With HSE, we obtain for lithium hydroselenide [#9] (+0.8% axial strain in the [001] direction) a min. optical phonon freq. at Γ (imag. as negative) of 79.02 cm-1.
Calculations on ceria (ceric oxide) (+2.4% axial strain in the [110] direction) with GGA-PBEsol yield an energy relative to the unstrained structure of 3.863 meV per atom and a longitudinal stress in uniaxial tension (+) or compression (−) of 4.074 GPa.
With GGA-PBEsol, we obtain for half-Heusler AlLiSi a volume per atom of 17 Å^3/atom. As measured, it has a volume of 17.38 Å³/atom (diffraction).
Calculations on Nb₂AuB₂ (niobium gold boride) [#65] with GGA-PBEsol yield a volume per atom of 12 Å^3/atom.
With optB88-vdW, we obtain for Ta2NbWC3 [R3m] a calculated bandgap of 0.0 eV.
With SevenNet-l3i5 (machine-learned potential), we obtain for CaAg2Ge2 [I4/mmm] a volume per atom of 21 Å^3/atom. When CaAg2Ge2 (I4/mmm) is measured, the volume is 20.49 Å³/atom (diffraction).
Calculations on RuTa₂CN₂ [#6] with GGA-PBEsol yield a min. optical phonon freq. at Γ (imag. as negative) of -42.35 cm-1.
With GGA-PBEsol, we obtain for Cd₂GeSiAs₄ [#82] a calculated min. direct gap of 0.148 eV.